Calculations on Ni5As2 (Ibam) with r²SCAN yield a volume of 11.7 Å3/atom. Measurements on Ni5As2 (P63cm) find a volume of 12.02 Å³/atom (diffraction).

With r²SCAN, we obtain for LiCu2AgO4 (Pmm2, no. 25) a crystal density of 5.654 g/cm^3, a mean distance to the closest neighbouring atom of 1.920 angstrom, a lattice parameter a of 2.988 angstrom, a unit-cell edge length b of 5.210 angstrom, a lattice constant c of 5.770 angstrom and a Cu–neighbour distance averaged over the 4 closest atoms of 1.917 angstrom.

Calculations on Ba2CuWO6 (I4/mmm) with GGA-PBEsol (remark: doubtful: the moment doesn't fit the electron count, so bands are partly filled on this k-mesh) yield a near-Fermi-level density of states (DOS, window half-width ≈ 0.4 eV) of 0.152 states/eV per atom, a spin polarization P close to the Fermi level of -21.89 % and a highest spin moment of any atom of 0.580 Bohr magnetons.

With PET-OMat-S (machine-learned potential), we obtain for an As_In center in tetragonal AgInS2 (1 out of 10) a substitution energy E_sub of 2.02 eV.

With r²SCAN, we obtain for a neutral Mo vacancy in MoSiC2 (P-4m2) (32-atom cell) a mean radial shift ⟨Δr⟩ of the defect's first neighbours (negative if inward) of 0.155 angstrom and a largest displacement magnitude among host-lattice atoms of 0.157 angstrom.

With GGA-PBEsol, we obtain for a Zn_Ag center in CsRb2Ag3Bi2 (R-3m, no. 166) (1 out of 12) (remark: doubtful) a substitution energy E_sub of 0.55 eV.

With GGA-PBEsol, we obtain for a neutral La vacancy in La2Pt4CuSi3 (C222) (40-atom cell, from the pure elements) a formation energy E_f of 4.86 eV.

Calculations on Sr4RuFeO8 (Cmmm, no. 65) with r²SCAN yield a near-Fermi-level density of states (DOS, window half-width ≈ 0.4 eV) of 0.098 states/eV per atom, a spin polarization P close to the Fermi level of 52.27 % and a highest spin moment of any atom of 3.887 Bohr magnetons.

Calculations on BaIr4Ge6 (I-42m) with SevenNet-0 (machine-learned potential) yield a volume of 19.2 Å3/atom.

Calculations on YPt2Al (11-20) (R-3m, no. 166) (slab thickness = 6.5 Å) with r²SCAN yield a near-Fermi-level density of states (DOS, window half-width ≈ 0.2 eV) of 0.476 states/eV per atom.

Calculations on a (100) film of Ca2Ni2Ge (about 9 Å thick (on the ordered crystal's own axes), with Ba for the outermost Ca) with HSE03 yield a workfunction of 1.93 eV.

With r²SCAN, we obtain for RhCo2Ni2Al5 (110) (P4/mmm, no. 123) (slab thickness = 8.1 Å) a mean distance to the closest neighbouring atom of 2.435 angstrom, a distance between the top and bottom atomic planes of the slab of 6.226 angstrom and a shortest interatomic distance of 2.371 angstrom.

Calculations on Co5IrPd6 (P3m1, no. 156) (pair arrangement: intermediate) with BEEF-vdW yield a near-Fermi-level density of states (DOS, window half-width ≈ 0.4 eV) of 1.126 states/eV per atom, a spin polarization P close to the Fermi level of -53.39 %, a total magnetic moment per cell of 24.2 Bohr magnetons and a highest spin moment of any atom of 1.989 Bohr magnetons.

Calculations on CsRbFeH4 (I-4m2, no. 119) with MACE-MPA-0 (machine-learned potential) yield an aggregate shear-wave velocity VS of 1.369 km/s and a Debye temperature (elastic) of 160.5 K.

With HISS, we obtain for Ra2PbTeO6 (110) (Fm-3m, no. 225) (slab thickness = 12.3 Å) an electron affinity χ of 2.62 eV.

Calculations on Zn7S4Se3 (R3m) with PET-OMat-S (machine-learned potential) yield an elastic stiffness coefficient c44 of 26.28 GPa and an isotropic Poisson ratio (VRH) of 0.289.

Calculations on Ca2CoC2N2 (Ibam, no. 72) with r²SCAN yield a lattice parameter a of 7.292 angstrom, a unit-cell edge length b of 9.787 angstrom and a lattice constant c of 4.904 angstrom.

With GGA-PBEsol, we obtain for a neutral V_Gd center (20-fold site) in GdCo4B (P6/mmm, no. 191) (36 atoms/cell) (remark: doubtful: a reported test of magnetic order or of stability may not show what is said of it) a total magnetic moment per cell of 56.78 Bohr magnetons.

Calculations on a Br_Se center (site 1 of 6) in TaWSSe3 (Cm, no. 8) (1 out of 12) with r²SCAN+D3(BJ) yield a lattice parameter a of 26.41 angstrom, a unit-cell edge length b of 3.336 angstrom, a lattice constant c of 5.780 angstrom, a ⟨d⟩ from the doped site to its 3 NNs of 2.676 angstrom and a per-atom volume change ΔV/V0 of 0.216 %.

With r²SCAN, we obtain for an In_Ru center in SrRu2O6 (P-31m, no. 162) (doped with 16.7% indium) a ⟨d⟩ from the doped site to its 6 NNs of 2.155 angstrom.

With HSE06, we obtain for MgSn2As2 (11-20) (R-3m, no. 166) (slab thickness = 4.0 Å) a computed band-gap energy of 0.29 eV.

With MACE-MPA-0 (machine-learned potential), we obtain for a Ge_O center (2-fold site) in palmierite-type Ba3Nb2O8 (1 out of 32) a substitution energy E_sub of 6.91 eV.

With GGA-PBEsol, we obtain for RuCo2Al (110) (Fm-3m, no. 225) (slab thickness = 6.1 Å) a surface energy of 2.38 J/m².

Calculations on MnWFeB2 (Cmmm, no. 65) with GGA-PBEsol yield a volume of 9.3 Å3/atom.

With LDA, we obtain for the (100) surface of K5H4F (Immm) (3.9 Å film) an ionization potential of 3.71 eV.

Calculations on La6AlTe2 (P-62m) with MS-PBEl (remark: doubtful: it includes the strain energy of another functional's geometry) yield a ΔEf of -0.80 eV/atom.

Calculations on a Na_Gd center in hexagonal Gd2O3 (P-3m1, no. 164) (doped with 25% sodium) with PBEsol+U yield a total magnetic moment per cell of 19 Bohr magnetons and a highest spin moment of any atom of 6.860 Bohr magnetons.

With MACE-MPA-0 (machine-learned potential), we obtain for Ba2CdTeO6 (110) (Fm-3m, no. 225) (slab thickness = 11.8 Å) a surface energy of 0.90 J/m².

With MACE-MPA-0 (machine-learned potential), we obtain for BiSb6As (R3m, no. 160) a K0 of 33 GPa.

Calculations on Pb4F7I (Cmcm, no. 63) with HSE06 yield a lattice parameter a of 6.140 angstrom, a unit-cell edge length b of 25.40 angstrom and a lattice constant c of 6.017 angstrom. Experiment gives it a = 6.07, c = 25.077 Å (orthorhombic low-temperature ferroelastic phase, Bmmb, 296 K, Bmmb setting, single crystal X-ray diffraction, on the paper's own axes).

With GGA-PBEsol, we obtain for a Ni_Co center (site 5 of 5) in FeCo9 (P-6m2, no. 187) (doped with 11.1% nickel) a near-Fermi-level density of states (DOS, window half-width ≈ 0.4 eV) of 1.065 states/eV per atom, a spin polarization P close to the Fermi level of -36.67 %, a total magnetic moment per cell of 15.37 Bohr magnetons and a highest spin moment of any atom of 2.270 Bohr magnetons.

Calculations on NbPt2 (110) (Immm, no. 71) (slab thickness = 9.1 Å) with GGA-PBEsol yield a workfunction of 4.93 eV.